Fe2CoPd (P4mm) by MACE-MPA-0 (machine-learned potential) → volume 12.9 Å³/atom
Hf₂ZrGeO₈ (Pmm2, No. 25) by DFT-PBEsol → volume 10.7 Å³/atom
PdPtSbBi (P3m1, No. 156) by DFT-PBEsol → volume 21.4 Å³/atom
InTe (P6₃/mmc, No. 194) by DFT-PBEsol → volume 29.6 Å³/atom [lab value: InTe (Fm-3m): volume = 29.22 Å³/atom (diffraction)]
PtPdNi₂Si₄ (Pm, No. 6) by CHGNet 0.3.0 (machine-learned potential) → volume 13.7 Å³/atom
VWGeSi₃ (Amm2, No. 38) by DFT-PBE → volume 13.7 Å³/atom
FePd (R3̄m, No. 166) by DFT-PBEsol → volume 13.3 Å³/atom
HgZn₂SeTe₂ (P3m1, No. 156), +4.5% biaxial strain in the (10-10) plane by DFT-r2SCAN → volume 30.3 Å³/atom
Rb2SiF6 (Fm-3m), -0.5% uniaxial strain along [111] by vdW-DF → volume 17.0 Å³/atom
SnHgSTe (R3m, No. 160) by MACE-MPA-0 (machine-learned potential) → volume 35.2 Å³/atom
ScAuGe (P6₃mc, No. 186) by MACE-MPA-0 (machine-learned potential) → volume 18.9 Å³/atom [lab value: volume = 18.34 Å³/atom (diffraction)]
Ni₂CuSn (F4̄3m, No. 216) by DFT-r2SCAN → volume 13.1 Å³/atom [lab value: Ni2CuSn (Fm-3m): volume = 13.05 Å³/atom (diffraction)]
TiO2-II (Pbcn) by DFT-r2SCAN → volume 10.3 Å³/atom [lab value: TiO2 (P42/mnm): volume = 10.39 Å³/atom (300 K, diffraction)]
YIn2Ga9N12 (P1), +1.5% biaxial strain in the (010) plane by MACE-MPA-0 (machine-learned potential) → volume 13.0 Å³/atom
GeBi₂Ga₂Te₇ (P3m1, No. 156), at 6 GPa by DFT (LDA) → volume 25.3 Å³/atom
InAl₂P₃ (P3m1, No. 156), +1% uniaxial strain along [1-100] by DFT (LDA) → volume 21.9 Å³/atom
In4GaAs5 (R3m), at 1 GPa by DFT-PBEsol → volume 26.7 Å³/atom
ordered W₀.₇₅Mo₀.₂₅S₁.₅Se₀.₅ (P3m1, No. 156), +3% uniaxial strain along [11-20] by PBE+D3(BJ) → volume 18.3 Å³/atom
cubic Rb₂SnBr₆ by SevenNet-0+D3(BJ) (machine-learned potential) → volume 33.5 Å³/atom
In₄B₄As₃Bi₅ (Pmm2, No. 25) by PBE+D3 → volume 25.8 Å³/atom
CaCdC₂O₆ (R3̄, No. 148) by DFT-PBE → volume 12.4 Å³/atom
W₂MoO₉ (Cmmm, No. 65) by PET-MAD-S 1.6 (machine-learned potential) → volume 14.9 Å³/atom
In2GaAs3 (Imm2) by DFT-PBEsol → volume 26.3 Å³/atom
SiGe (R-3m), +1% biaxial strain in the (0001) plane by Tersoff (force field) → volume 21.6 Å³/atom
CrMo₃O₁₂ (Pm, No. 6), +0.5% uniaxial strain along [010] by rVV10 → volume 12.7 Å³/atom
ordered Sc₀.₅In₀.₅N (P3m1, No. 156) by revPBE → volume 15.6 Å³/atom
Ti2Ni2Cu2Al9 (P3m1) by DFT-r2SCAN → volume 15.4 Å³/atom
ordered Ga₀.₂₅Al₀.₇₅Sb₀.₅As₀.₅ (Amm2, No. 38) by r²SCAN+D3(BJ) → volume 25.6 Å³/atom
HfSSe (P2/m, No. 10), -1% uniaxial strain along [001] by PET-OMat-S+D3(BJ) (machine-learned potential) → volume 22.9 Å³/atom
Sc6TeSe5 (P3m1) by PBE+D3(BJ) → volume 22.5 Å³/atom
ordered In₀.₅Ga₀.₂₅Al₀.₂₅N (P3m1, No. 156), P3m1 order with 10% unlike pairs by DFT-PBE → volume 13.6 Å³/atom
Cd6HgTe7 (R3m) by Stillinger-Weber (force field) → volume 33.9 Å³/atom